Computed values

Q: What does GW (G0W0@PBE) give for hexagonal LaKO₂ (#194)?
A: The calculated lowest direct bandgap is 5.316 eV.

Task: estimate the evGW0@r²SCAN result for La2TaNbO8 (C2) (+1.6% biaxial strain in the (100) plane).
Answer: calculated lowest direct bandgap 6.217 eV

Task: estimate the HSE06 result for rhombohedral VAgF₆ (#148).
Answer: calculated band-gap energy 2.17 eV

Task: estimate the r2SCAN result for monoclinic Mg₂Be₄SeTe₅ (#8) (under an applied pressure of 2 GPa).
Answer: lattice parameter a 13.57 Å, unit-cell parameter b 4.064 Å, unit-cell edge length c 11.69 Å, ρ_calc 4.585 g cm⁻³, average nearest-neighbor distance 2.412 Å and shortest center-to-vertex distance in the Te coordination polyhedron 2.384 Å

Task: estimate the PBEsol result for tetragonal Ni₁₂MnFe₃ (#123).
Answer: magnetization M 1.20 μB per atom

Q: What does HSE06 give for tetragonal AlCu₄Mg₃ (#139)?
A: The V/N is 15.0 Å³ per atom.

Q: What does rVV10 give for CSe2 (R-3c) (at 1 GPa)?
A: The harmonic average of the effective mass of holes over crystal directions is 1.347 m₀ and the median energy of optical excitations is 3.067 eV.

Q: What does PBEsol give for Ca4PdO6 (R-3c)?
A: The calculated band-gap energy is 1.85 eV.

Q: What does PBEsol give for trigonal SnLi₂F₆ (#150) ((10-10) biaxial strain, ε = +1%)?
A: The energy difference ΔE with respect to the unstrained lattice is 0.457 meV atom⁻¹ and the average in-plane stress (tensile positive) is 0.622 GPa.

Task: estimate the LDA result for tetragonal Pt₃Fe (#139) ((001) biaxial strain, ε = +0.75%).
Answer: V/N 14.1 Å³ per atom
In the lab, unstrained Pt3Fe (Pm-3m) shows a volume of 14.42 Å³/atom (diffraction).

Q: What does r2SCAN give for In4AlPAs4 (Imm2)?
A: The conduction-band effective mass is 0.05 m₀.

Q: What does TASK give for rhombohedral NaNCO (#160) ((0001) biaxial strain, ε = +1.2%)?
A: The calculated lowest direct bandgap is 7.537 eV.

Q: What does HSE06 give for Na2SnBrI3 (I4mm)?
A: The calculated band-gap energy is 1.33 eV.

Task: estimate the TPSS result for tetragonal Ti₂Sr₂P₂OF₂ (#139).
Answer: average DOS within approximately ±0.2 eV of the Fermi level 0.399 states/eV per atom

Q: What does PBEsol give for tetragonal GaCdMn₂ (#123)?
A: The lowest q = 0 optical phonon frequency ν_opt (minus sign if imaginary) is 123.7 cm-1.

Task: estimate the r2SCAN result for trigonal Zn₃Pd₂ (#164) ((0001) biaxial strain, ε = +1%).
Answer: V/N 16.1 Å³ per atom

Q: What does HSEsol give for cubic K₃TeO₄F (#215)?
A: The calculated lowest direct bandgap is 5.064 eV.

Task: estimate the HSE12 result for cubic HgZnRb₂F₆ (#225).
Answer: calculated band-gap energy 4.33 eV

Task: estimate the r2SCAN result for Nb7Ni (R-3m).
Answer: ρ_calc 8.599 g cm⁻³, average nearest-neighbor distance 2.751 Å, lattice parameter a 9.245 Å, unit-cell edge length c 11.10 Å and average nearest-neighbor distance at the 14-coordinate Ni site 2.989 Å

Q: What does r²SCAN-L give for orthorhombic AlAg₃F₈ (#21) (uniaxially strained by -1% along [100])?
A: The calculated band-gap energy is 0.00 eV.

Task: estimate the PET-OMat-S (machine-learned potential) result for orthorhombic CdLi₂Co₆Si₃ (#65).
Answer: ΔHf -0.24 eV atom⁻¹

Q: What does PBEsol give for tetragonal Sn₂NiPd (#99) ((001) biaxial strain, ε = +3%)?
A: The average DOS within approximately ±0.2 eV of the Fermi level is 0.413 states/eV per atom, the Fermi-surface average of vF is 5.632 10⁵ m/s, the energy difference ΔE with respect to the unstrained lattice is 19.12 meV atom⁻¹ and the average in-plane stress (tensile positive) is 5.519 GPa.

Q: What does SevenNet-0 (machine-learned potential) give for Ge6Si5C3 (Cm) (-2% uniaxial strain along [001]) (remark: doubtful: it relaxed to a cell whose proportions differ from the given one's by over 8%)?
A: The V/N is 16.6 Å³ per atom.

Q: What does r2SCAN give for tetragonal Ni₈IrCoNb₂ (#115) (uniaxially strained by +0.8% along [100])?
A: The average DOS within approximately ±0.4 eV of the Fermi level is 0.747 states/eV per atom, the degree of spin polarisation around EF is -23.08 % and the largest local magnetic moment (spin contribution) is 1.830 Bohr magnetons.

Task: estimate the SevenNet-l3i5 (machine-learned potential) result for rhombohedral IrSc₃O₆ (#148) (biaxially strained by +1% in the (0001) plane, cell otherwise fixed).
Answer: energy difference ΔE with respect to the unstrained lattice 2.899 meV atom⁻¹ and average in-plane stress (tensile positive) 3.746 GPa

Q: What does MVS give for orthorhombic TlLiO (#59)?
A: The calculated lowest direct bandgap is 1.051 eV.

Q: What does HSE06 give for monoclinic Y₆O₃N₂ (#12)?
A: The calculated band-gap energy is 0.00 eV.

Q: What does HSE12s give for tetragonal InCd₂AgSe₄ (#121)?
A: The calculated band-gap energy is 1.32 eV.

Q: What does HSE06 give for tetragonal ZnIr₄Co (#123) (same cell size and shape as CoPt₄Zn)?
A: The calculated band-gap energy is 0.00 eV.

Q: What does HSE06 give for cubic HgSrKSb (#215) (remark: doubtful)?
A: The conduction-band effective mass is 0.40 m₀.

Q: What does PET-OMat-S (machine-learned potential) give for tetragonal Al₅Cu₃Ru (#119) (uniaxially strained by -2.4% along [100])?
A: The energy difference ΔE with respect to the unstrained lattice is 1.403 meV atom⁻¹ and the longitudinal stress in uniaxial tension (+) or compression (−) is -1.105 GPa.

Q: What does LDA give for cubic ZnSn₃S₄ (#221)?
A: The incompressibility is 69 GPa.